Computed values

compound  space group  method  result  experiment
AlGaO3  No. 161  DFT-r2SCAN  net moment 0.0 μB/atom  -
Tl7Fe2F11  Amm2  r2SCAN+U  density 7.86 g/cm³; energy above competing phases 34 meV/atom  -
Ni4O8Te  No. 12  r2SCAN+U  density 5.70 g/cm³; energy above competing phases 121 meV/atom  -
double perovskite O6SbSr2Y  -  r2SCANh  energy of formation -3.0 eV/atom  -
ZrP2  Pnma  DFT-r2SCAN  volume 17 Å³/atom  volume 16.69 Å³/atom (diffraction)
NbO  No. 187  DFT-PBE  energy of formation -1.4 eV/atom  NbO (defect NaCl type, Pm-3m): formation enthalpy -406 kJ/mol, or -2.1 eV/atom
KCrCl3  Pbam  r2SCAN+U  largest atomic moment 3.48 μB; magnetisation 0.38 T; lead of parallel spins over the best other order 12.2 meV per magnetic atom  -
AgCl6CrK2  No. 164  r2SCAN+U+rVV10  energy of formation -1.6 eV/atom  -